* La₃Ag₂Au (space group No. 65): r2SCAN atomic volume 27.4 Å³ per atom
* Sc₂Mg₃Zr₂ (space group No. 65): r2SCAN atomic volume 23.5 Å³ per atom
* silver pyrotungstate (space group No. 2): r2SCAN atomic volume 13.7 Å³ per atom; vs expt.: volume 13.88 Å³/atom (diffraction)
* Zr₂FeIr₂CuAl₂ (space group No. 115): r2SCAN atomic volume 15.4 Å³ per atom
* KAgPuCl₅ (space group No. 15): r2SCAN+rVV10 atomic volume 29.6 Å³ per atom
* Cd(VO)₂(PO₄)₂ (space group No. 14): r2SCAN+U atomic volume 11.8 Å³ per atom; vs expt.: volume 11.81 Å³/atom (diffraction)
* LaCuZn (space group No. 189): r2SCAN atomic volume 20.9 Å³ per atom
* Mg₄Pd₂Zn (space group No. 123): r2SCAN atomic volume 18.1 Å³ per atom